{"compound": "C1 Ge3 Pb1 Si3", "space_group": "Amm2", "system": "(010) biaxial strain, ε = +1.5%", "method": "LDA", "volume [Å³/atom]": 18.9}
{"compound": "chalcopyrite AgGaSe2", "space_group": "I-42d", "system": "+2.4% uniaxial strain along [110]", "method": "LDA", "volume [Å³/atom]": 24.0, "lab value": "unstrained AgGaSe2 (I-42d): volume 24.42 Å³/atom (diffraction)"}
{"compound": "Sb3 Sc4 Se1", "space_group": "Pmm2", "method": "LDA", "volume [Å³/atom]": 23.2}
{"compound": "phi-AgIn2", "system": "(001) biaxial strain, ε = -2%", "method": "r2SCAN", "volume [Å³/atom]": 22.0, "lab value": "unstrained AgIn2 (I4/mcm): volume 22.17 Å³/atom (diffraction)"}
{"compound": "Ag1 Au1 Cs2 Te2", "space_group": "P-6m2", "method": "PBEsol", "volume [Å³/atom]": 35.7}
{"compound": "Ag2SnSb", "space_group": "Fm-3m", "method": "MS-PBEl", "volume [Å³/atom]": 22.0}
{"compound": "chalcopyrite silver indium ditelluride", "system": "(100) biaxial strain, ε = -2.4%", "method": "LDA", "volume [Å³/atom]": 31.5, "lab value": "unstrained AgInTe2 (I-42d): volume 33.02 Å³/atom (diffraction)"}
{"compound": "Mg2Sr", "space_group": "Fd-3m", "method": "SevenNet-l3i5 (machine-learned potential)", "volume [Å³/atom]": 31.3, "lab value": "Mg2Sr (P63/mmc): volume 31.40 Å³/atom (diffraction)"}
{"compound": "Bi2 Ga2 In3", "space_group": "C2/m", "method": "OFR2", "remark": "doubtful: it relaxed to a cell whose proportions differ from the given one's by over 8%", "volume [Å³/atom]": 27.2}
{"compound": "Ga2Al2As3Bi", "space_group": "Cmm2", "method": "PBEsol", "volume [Å³/atom]": 24.9}
{"compound": "Cs1 Ga1 H4", "space_group": "F-43m", "method": "PET-OMAD-S (machine-learned potential)", "volume [Å³/atom]": 19.1}
{"compound": "Hg3 Mg1 Te4", "space_group": "P-43m", "method": "r2SCAN", "volume [Å³/atom]": 35.1}